Calculated properties

PBEsol gives the (110) surface of GeSiO4 in I41md (4.3 Å film) a mean nearest-neighbor separation of 1.752 Å, a height difference between the highest and lowest nuclei in the film of 4.028 Å and a shortest interatomic distance of 1.711 Å.
PBEsol gives neutral v_S in galena (lead sulphide) (32-atom supercell, Pb-rich conditions) an E_f of 0.97 eV.
rev-vdW-DF2 gives the (100) surface of BaMgSi in P4/nmm (6.9 Å film) (remark: doubtful: it includes the strain energy of another functional's geometry) a surface energy σ of 0.92 J/m2.
PBEsol predicts that N_O (site 3 of 3) in GeSi₃O₈ in Cmmm (substituted fraction x = 1/32) has a length of lattice vector a of 5.991 Å, a b of 6.040 Å, a c-axis length of 5.480 Å, an average distance from the impurity site to the 3 nearest atoms of 1.839 Å and a ΔV/V (per-atom volumes) of 0.406 %.
revPBE+D3(BJ) gives the (0001) tripotassium phosphide surface in P6₃/mmc (20.3-Å-thick slab) (remark: doubtful: it includes the strain energy of another functional's geometry) a surface energy σ of 0.37 J/m2.
PBEsol predicts that neutral Si_Mg in β-dimagnesium silicide (24-atom supercell, Mg-rich conditions) has an E_f of 1.76 eV.
PBE+D3(BJ) gives Si_Ga (next to 1 Ga and 3 S) in InGa₃Se₂S₂ in P3m1 (substituted fraction x = 1/12) a computed maximum gap around the Fermi energy of 0.687 eV and a computed E_LUMO − E_HOMO of 0.000 eV.
Experimentally, GaAlO3 (alloy, R-3c) has a band gap of 6.45 eV (film, XPS energy-loss onset). HSE06@PBE predicts that β-GaAlO₃ in C2/m has a computed bandgap of 4.87 eV.